| compound | symmetry | system | experiment | method | remark | result |
|---|---|---|---|---|---|---|
| Mg2SrY | Fm-3m | - | - | PET-OMat-S (machine-learned potential) | without LO-TO splitting | highest zone-center phonon frequency 188 cm⁻¹ |
| BAl6P6As | R3m | - | - | HSE | - | density 2.621 g/cm³; mean distance to the nearest neighbour 2.292 Å; lattice constant a 3.804 Å; lattice constant c 65.74 Å; mean distance from the B site to its 4 nearest neighbours 2.201 Å |
| LaO5Pd2Y | Pm | - | - | SCAN+rVV10 | - | mean electron effective mass 1.43 electron masses |
| AlSb | P42/mnm | -1% uniaxial strain along [110] | unstrained AlSb (F-43m): volume = 28.86 Å³/atom (diffraction) | DFT-LDA | - | volume 30 Å³ per atom |